Computed values

Q: What does EAM (force field) give for monoclinic CuAu7Ag2 (C2)?
A: The average volume per atom is 16.4 Å³/atom.

Q: What does MACE-MPA-0 (machine-learned potential) give for rhombohedral gadolinium orthogallate (GdGaO3) (R-3c)?
A: The average volume per atom is 11.5 Å³/atom.

Task: estimate the PBEsol+U result for rhombohedral LiCuF2 (R-3m).
Answer: average volume per atom 10.6 Å³/atom

Task: estimate the r2SCAN+D3(BJ) result for tetragonal beryllium selenide (BeSe) (P4/nmm) (-0.5% uniaxial strain along [100]).
Answer: average volume per atom 18.4 Å³/atom

Task: estimate the optPBE-vdW result for orthorhombic Cs2Cu2Cl2IBr (Amm2) (+4.5% uniaxial strain along [001]).
Answer: average volume per atom 33.2 Å³/atom

Task: estimate the PBEsol+D3(BJ) result for tetragonal NaInTe2 (P-4m2).
Answer: average volume per atom 35.9 Å³/atom
Experimentally, NaInTe2 (I4/mcm) has a volume of 31.53 Å³/atom (diffraction).

Task: estimate the PET-OMat-S (machine-learned potential) result for Cs4Na2Li2TeSe3 (Fmm2) (at 6 GPa).
Answer: average volume per atom 27.6 Å³/atom

Task: estimate the PET-OMat-S (machine-learned potential) result for tetragonal zinc diphosphide (+2% biaxial strain in the (001) plane).
Answer: average volume per atom 20.7 Å³/atom
Experiment gives unstrained ZnP2 (P41212) a volume of 19.99 Å³/atom (diffraction).

Q: What does r2SCAN+SOC give for TaPt2Cu (I4/mmm)?
A: The average volume per atom is 14.7 Å³/atom.

Q: What does r²SCAN give for L12 MnPt3 (Pm-3m) (+2% biaxial strain in the (111) plane)?
A: The average volume per atom is 15.3 Å³/atom.
In experiments on unstrained MnPt3 (Pm-3m), the volume is 14.80 Å³/atom (diffraction).

Q: What does r²SCAN give for trigonal Cs2La2SSe3 (P3m1) (+1.5% biaxial strain in the (0001) plane)?
A: The average volume per atom is 36.2 Å³/atom.

Task: estimate the LDA result for hexagonal SiSn (P-6m2) (at 0.5 GPa).
Answer: average volume per atom 26.3 Å³/atom

Task: estimate the BLYP result for tetragonal NbNi2 (I4/mmm).
Answer: average volume per atom 13.8 Å³/atom

Q: What does r²SCAN give for SrAlGaB2O7 (R3)?
A: The average volume per atom is 14.3 Å³/atom.

Task: estimate the r2SCAN+SOC result for trigonal La2AgIn3 (P3m1).
Answer: average volume per atom 27.8 Å³/atom

Q: What does GGA-PBEsol give for orthorhombic InB4P3As2 (Imm2)?
A: The average volume per atom is 14.6 Å³/atom.